{"compound": "RbAuS", "space_group": "Cmcm, orthorhombic", "method": "DD-RSH-CAM", "computed band gap [eV]": 3.8}
{"compound": "Zn4InGaO7", "space_group": "P63/mmc, hexagonal", "system": "-2.4% isotropic strain within the (11-20) plane", "method": "PBE0", "computed band gap [eV]": 3.5, "measured": "Zn4InGaO7 (amorphous): optical gap = 2.85 eV (298 K, nominal target composition, film Zn content differs, Tauc plot)"}
{"compound": "chalcostibite copper antimony disulfide", "system": "-2.4% strain along the [010] axis, no transverse cell relaxation", "method": "GLLB-SC", "computed band gap [eV]": 2.0, "measured": "unstrained CuSbS2 (Pnma): band gap = 1.4 eV (powder, diffuse reflectance)"}
{"compound": "zincblende gallium(III) nitride", "space_group": "F-43m, cubic", "method": "BEEF-vdW", "computed band gap [eV]": 1.6, "measured": "band gap = 3.3 eV (cubic)"}
{"compound": "ScAsO4", "space_group": "Cmmm", "method": "HSE06", "computed band gap [eV]": 2.7}
{"compound": "KTaO3", "space_group": "Pm-3m", "system": "started as P4mm", "method": "HSE06", "computed band gap [eV]": 3.5, "measured": "band gap = 3.6 eV (powder, diffuse reflectance absorption spectroscopy)"}
{"compound": "HfWGe2Si2", "space_group": "P4mm, tetragonal", "system": "lattice parameters set to NbWGe2Si2 values", "method": "HSE06", "computed band gap [eV]": 0.0}
{"compound": "SiTe2", "space_group": "I-42d", "method": "r2SCAN", "computed band gap [eV]": 1.4}
{"compound": "Hf2RhNi", "space_group": "P4/mmm, tetragonal", "method": "HISS", "computed band gap [eV]": 0.0}
{"compound": "CsSnH", "space_group": "Ama2, orthorhombic", "system": "[010]–[100] shear strain: +2.25%", "method": "r2SCAN+SOC", "computed band gap [eV]": 0.8}
{"compound": "In6As5N", "space_group": "P31m", "system": "-1% biaxial strain in the (10-10) plane", "method": "LDA", "computed band gap [eV]": 0.0}
{"compound": "Rb5AuI4", "space_group": "I4/mmm, tetragonal", "method": "LDA", "computed band gap [eV]": 2.9}
{"compound": "Ag2ZnGeS4", "space_group": "Pc", "system": "on the lattice of Ag2ZnSiS4", "method": "HSE06", "computed band gap [eV]": 2.4, "measured": "unstrained Ag2ZnGeS4 (phase not stated): band gap = 2.5 eV (powder)"}
{"compound": "RhCuAl2", "space_group": "Pmmm, orthorhombic", "system": "lattice parameters set to AgCuAl2 values", "method": "HSE06", "computed band gap [eV]": 0.0}
{"compound": "Zr8AgAuIn2", "space_group": "C2/m, monoclinic", "method": "HISS", "computed band gap [eV]": 0.0}
{"compound": "NiAuSn", "space_group": "I4/mmm, tetragonal", "system": "uniaxial strain ε = +0.75% along [100]", "method": "HSE06", "computed band gap [eV]": 0.0}